| compound | system | functional | calculated minimum direct band gap [eV] | experimental value |
|---|---|---|---|---|
| baddeleyite-type TaNO | +1% biaxial strain in the (001) plane | r2SCAN+D3(BJ)-ATM | 2.531 | unstrained TaNO (P21/c): smallest direct gap = 2.67 eV (powder, optical) |
| 8H-SiC | +3% uniaxial strain along [0001] | v2-sregTM | 2.896 | unstrained SiC (cubic, F-43m): smallest direct gap = 6.0 eV (300 K) |